Calculated properties

According to r²SCAN, Sc3OsC4 [Immm] has a formation energy of -0.6 eV/atom. According to HSE06+D3, Hg3Se2Br2 [Pmc21] has a computed band gap of 0.8 eV. As measured, Hg3Se2Br2 (C2/m) has a band gap of 2.22 eV (direct). At the HSE level, HgMgCl3 [Immm] shows a computed least direct gap of 2.42 eV. According to r²SCAN, Zr3O4F4 [P-43m] has a volume of 12 Å³/atom. According to r²SCAN, Ni2LuSi2 [I4/mmm] has a net magnetic moment of 0.0 μB/atom. According to an independent-particle absorption spectrum (r2SCAN, shifted to HSE06's gap), K2O [P42/mnm] has a birefringence at 589 nm of 0.292, a refractive index at 589 nm of 1.99 and a computed height of the onset of absorption above the band gap of 0.21 eV. At the r²SCAN level, Ca2NH [R-3m] shows a volume of 16 Å³/atom. In the lab, Ca2NH (Fd-3m) shows a volume of 16.28 Å³/atom (293 K, diffraction). At the r²SCAN level, SrBa2O2 [P-3m1] shows a net magnetic moment of 0.0 μB/atom.